Computed values

compound & symmetry & system & functional & remark & result & observed \\
\hline
ordered GeSe$_{0.5}$Te$_{0.5}$ & Cm, monoclinic & bismuth substitutional on tellurium, biaxial ε$_∥$ = -1% in (010) ∥ {11-20}_hex of the parent lattice, 11.1% Bi-doped & r2SCAN & - & calculated HOMO-LUMO gap 0.000 eV & - \\
InGaAlN$_3$ & Cm, monoclinic & (010) face, film thickness 6.5 Å & PBE & - & VBM depth below vacuum 5.49 eV & - \\
MnBiSbTe$_4$ & R3m, rhombohedral & sheet, 1L & LDA & - & VBM depth below vacuum 4.66 eV & - \\
HfScN$_2$ & P4/mmm, tetragonal & - & PBE & - & cell volume per atom 11.6 Å³ per atom & - \\
CuPt-ordered Ga$_{0.5}$Al$_{0.5}$As & R3m, rhombohedral & tellurium substitutional on arsenic (next to 1 Al and 3 Ga), substitution level 1/14 & PBE+D3(BJ) & doubtful: it includes the strain energy of another functional's geometry & substitution energy 1.05 eV & - \\
L12 Fe3Pt & Pm-3m & (111) surface, 4.2 Å film & PBEsol & - & N(E) within ~0.2 eV of E$_F$ 1.318 states/eV per atom; spin polarization P close to the Fermi level -64.09 %; maximum local spin moment 2.777 Bohr magnetons & - \\
gallium niobate & C2/m, monoclinic & - & HSE06@PBE & - & calculated E$_g$ (direct) 5.851 eV & - \\
PdSn$_4$ & Ccce, orthorhombic & - & PBEsol & - & N(E) within ~0.4 eV of E$_F$ 0.379 states/eV per atom & - \\
TiVC$_2$ & P4/mmm, tetragonal & (110) face, film thickness 10.5 Å & LDA & - & N(E) within ~0.2 eV of E$_F$ 0.434 states/eV per atom & - \\
TaPbS$_2$ & P6$_3$/mmc, hexagonal & (11$\bar{2}$0) face, film thickness 5.1 Å & PBE & - & average distance from each atom to its closest neighbor 2.536 Å; film thickness t from the outermost nuclear positions 3.595 Å; shortest nearest-neighbor distance 2.361 Å & - \\
titanium orthosilicate & Cmmm, orthorhombic & (010) face, film thickness 15.9 Å & SCAN & - & calculated E$_g$ (direct) 1.254 eV & - \\
TiCoNiSi$_6$ & I4mm, tetragonal & - & LDA & - & lowest zone-center optical phonon frequency (negative if imaginary) 157.4 1/cm & - \\
Rb2O & R-3m & (10-11) surface, 14.6 Å film & HSE06@PBE & doubtful: the step to a band edge, which was taken from another method's bands, may not hold here & calculated band gap 1.57 eV & - \\
Li3BN2 & I41/amd & C substituting for N, 1 in 8 & PBEsol & doubtful & net spin magnetization integrated over the cell 1 Bohr magnetons & - \\
Mg2BrCl3 & - & sheet & r2SCAN & - & electron affinity 2.60 eV & - \\
ordered AlP$_{0.5}$As$_{0.5}$ & R3m, rhombohedral & (11$\bar{2}$0) face, film thickness 9.9 Å & PET-OMat-S+D3(BJ) (machine-learned potential) & - & surface energy σ 1.04 J/m2 & - \\
CaHfNP & R3m, rhombohedral & - & PET-OMat-S (machine-learned potential) & without LO-TO splitting & highest-frequency Γ mode without LO–TO splitting 438 1/cm & - \\
W$_3$MoSe$_4$Te$_2$S$_2$ & Pm, monoclinic & - & PET-OMat-S+D3(BJ) (machine-learned potential) & - & ΔH$_f$ -0.55 eV atom⁻¹ & - \\
MnTaSe2Te2 & P-6m2 & - & LDA & not the ground state & N(E) within ~0.4 eV of E$_F$ 0.711 states/eV per atom; spin polarization P close to the Fermi level -7.27 %; maximum local spin moment 2.452 Bohr magnetons & - \\
InGa$_5$N$_6$ & P3m1, trigonal & - & PBE & - & a 3.273 Å; lattice parameter c 16.08 Å & - \\
LuAl$_3$N$_4$ & P3m1, trigonal & cadmium substitutional on aluminum (site 3 of 3), with 8.33% cadmium & PBEsol & doubtful & calculated largest eigenvalue gap in the neighborhood of the Fermi level 2.293 eV & - \\
Ni$_2$P$_2$As$_3$F$_3$ & Cm, monoclinic & sheet, 1L & rev-vdW-DF2 & - & cleavage energy 0.19 J/m2 & - \\
cubic cadmium telluride & - & (110) face, film thickness 13.8 Å & PBE+D3 & - & VBM depth below vacuum 5.23 eV & ionisation energy = 5.8 eV ((110) face) \\
IrO2 & - & (100) film, about 11 Å thick & PBEsol & - & a 3.151 Å; b lattice parameter 4.467 Å; average distance from each atom to its closest neighbor 1.955 Å; vertical height h between the lowest and highest atoms 10.97 Å & - \\
FeCo$_4$ & I4/mmm, tetragonal & (110) face, film thickness 5.2 Å & MACE-MPA-0 (machine-learned potential) & - & surface energy σ 2.42 J/m2 & - \\
ScAl$_2$InO$_6$ & R3, rhombohedral & - & PBEsol & - & density 5.155 g/cc; average distance from each atom to its closest neighbor 1.923 Å; a 5.105 Å; lattice parameter c 13.26 Å; mean In–neighbor distance (6 nearest neighbors) 2.190 Å; mean Al–neighbor distance (6 nearest neighbors) 1.931 Å & - \\
ZrTi2N3 & C2/m & - & PBEsol & - & cell volume per atom 10.2 Å³ per atom & - \\
ordered PtSn$_{0.5}$Si$_{0.5}$ & Pmn2$_1$, orthorhombic & (100) face, film thickness 5.4 Å & r2SCAN & - & WF 4.62 eV & - \\
SrGaSiH & P3m1, trigonal & - & PBE & - & cell volume per atom 19.2 Å³ per atom & volume = 19.00 Å³/atom (diffraction) \\
SnSi$_5$C$_6$ & Pm, monoclinic & - & r2SCAN & - & cell volume per atom 11.2 Å³ per atom & - \\
NiIn2 & I4/mcm & Au substituting for Ni, 1 in 8 & PBEsol & - & a 6.454 Å; lattice parameter c 5.318 Å; doped-site bond distance d$_{avg}$, averaged over the 10 nearest neighbours 2.809 Å; ΔV/V (per-atom volumes) 2.164 % & - \\
GeSiC2 & P3m1 & neutral Ge-on-C antisite (next to 4 Si), 32-atom cell, from the pure elements & MACE-MPA-0 (machine-learned potential) & - & formation energy E$_f$ 3.95 eV & - \\